DFT results

crystal; symmetry; case; functional; remark; highest-frequency Γ mode without LO–TO splitting [cm-1]; measured
LaCO₃F; P6̄2m, no. 189; strained +2.4% in shear between [0001] and [112̄0]; PBEsol; without LO-TO splitting; 1450; -
In₂Al₅As₄Bi₃; R3m, no. 160; uniaxial strain ε = +1.6% along [11̄00]; MACE-MPA-0 (machine-learned potential); without LO-TO splitting; 337; -
In4GaP4As; I-4m2; -; GFN1-xTB (tight binding); without LO-TO splitting; 362; -
barium gallium oxide Ba₃Ga₂O₆; I4/mmm, no. 139; constrained to the Sr₃Ga₂O₆ lattice; PBEsol; without LO-TO splitting; 671; -
indium aluminum selenide In₃AlSe₆; R3, no. 146; biaxial ε∥ = -0.75%, (0001) plane; r2SCAN; without LO-TO splitting; 259; -
ScVO₄ (scandium vanadate); P2/c, no. 13; at 12 gigapascals; r2SCAN; without LO-TO splitting; 901; ScVO4 (I41/a) at ambient pressure: highest zone-centre phonon = 826.1 cm⁻¹ (powder, Raman)
Hf-Mn-Au-Rh compound HfMnAuRh; F4̄3m, no. 216; -; HSE06; without LO-TO splitting; 187; -
CdZn₄S₄Te; R3m, no. 160; -; PET-MAD-S 1.6+D3(BJ) (machine-learned potential); without LO-TO splitting; 347; -
Ru-Cu compound Ru₅Cu; P6̄2m, no. 189; -; PBEsol; without LO-TO splitting; 262; -
TiRh3; Pm-3m; -; PET-OMAD-S (machine-learned potential); without LO-TO splitting; 222; -
Ti-In compound Ti₅In; P6̄2m, no. 189; biaxial ε∥ = +0.5%, (0001) plane; PBEsol; without LO-TO splitting; 249; -
Bi₂STeCl₂; P3m1, no. 156; -; rVV10; without LO-TO splitting; 236; -